Calculated properties

DFT-LDA predicts that UCo2Ni2Sn intermetallic (Imm2) ((1,1) superlattice) has a formation energy per atom of -0.2 eV/atom.
DFT-LDA gives Au2PdCuPt2Ti2 (P-4m2) ((1,1) superlattice) (remark: doubtful: it includes the strain energy of another functional's geometry) a formation energy per atom of -0.6 eV/atom.
PET-OMat-S (machine-learned potential) predicts that Fe3Ge (Fm-3m) has a formation energy per atom of -0.1 eV/atom.
r2SCAN meta-GGA predicts that Nb2W2C3 (niobium tungsten carbide) (C2/m) has a formation energy per atom of -0.4 eV/atom.
SevenNet-0+D3(BJ) (machine-learned potential) gives CuBSeS (I2_12_12_1) ((1,1) superlattice) a formation energy per atom of -0.3 eV/atom.
HSE06 hybrid DFT gives ScSe2 (scandium selenide) (P4/nmm) (remark: doubtful: it includes the strain energy of another functional's geometry) a formation energy per atom of -1.4 eV/atom.
PET-OMat-S (machine-learned potential) gives WMoRu2 intermetallic (P4/mmm) a formation energy per atom of 0.1 eV/atom.
SOGGA11 predicts that RhSiS (P2_1/c) (remark: doubtful: it includes the strain energy of another functional's geometry) has a formation energy per atom of -0.6 eV/atom.
GGA-PBEsol gives VNi3 intermetallic (Pmmn) a formation energy per atom of -0.3 eV/atom.
r2SCAN meta-GGA gives TiTcPdAl intermetallic (F-43m) a formation energy per atom of -0.7 eV/atom.
rVV10 predicts that Bi2Se2ICl (P3m1) (2 + 2 superlattice) (remark: doubtful: it includes the strain energy of another functional's geometry) has a formation energy per atom of -0.7 eV/atom.
r2SCAN meta-GGA gives UCuSn intermetallic (P6_3/mmc) a formation energy per atom of -0.1 eV/atom.
OFR2 gives MgTaPtAu (P4mm) (1 + 1 superlattice) a formation energy per atom of -0.5 eV/atom.
GGA-PBEsol gives BaHgO2 (barium mercury oxide) (R-3m) a formation energy per atom of -1.7 eV/atom.
PET-MAD-S 1.6 (machine-learned potential) gives SrCaPt4Sb4 (P4/nmm) (2 + 2 superlattice) a formation energy per atom of -0.8 eV/atom.
HSE06 hybrid DFT predicts that BaCaZrPbO6 (Cm) (1 + 1 superlattice) has a formation energy per atom of -2.6 eV/atom.
r2SCAN meta-GGA gives TlInSb4 (P6/mmm) (2 + 2 superlattice) a formation energy per atom of 0.1 eV/atom.
r2SCAN meta-GGA predicts that Ta4Al3Si3 (tantalum aluminum silicide) (P2/c) ((2,2) superlattice) has a formation energy per atom of -0.3 eV/atom.
r2SCAN meta-GGA gives Cu6PtNiIrCo (P1) ((2,2) superlattice) (remark: doubtful: it includes the strain energy of another functional's geometry) a formation energy per atom of 0.0 eV/atom.
r²SCAN-L predicts that TiW2Mn intermetallic (P4/nmm) (remark: doubtful: it includes the strain energy of another functional's geometry) has a formation energy per atom of -0.1 eV/atom.
r²SCAN+rVV10 gives HfMoTa2O8 (hafnium molybdenum tantalum oxide) (P2/m) ((1,1) superlattice) (remark: doubtful: it includes the strain energy of another functional's geometry) a formation energy per atom of -2.7 eV/atom.
As measured, Ni2B (I4/mcm) has a formation enthalpy of -63.8 kJ/mol (tetragonal, 298 K). RPA@r²SCAN predicts that Ni2B (nickel boride) (I4/mcm) has a formation energy per atom of -0.2 eV/atom.
Experiment gives PdCu (Pm-3m) a formation enthalpy of -25.3 kJ/mol, or -0.131 eV/atom. SG4 predicts that B2 PdCu (Pm-3m) has a formation energy per atom of -0.1 eV/atom.
GGA-PBEsol predicts that A15 RhCr3 (Pm-3n) has a formation energy per atom of 0.1 eV/atom.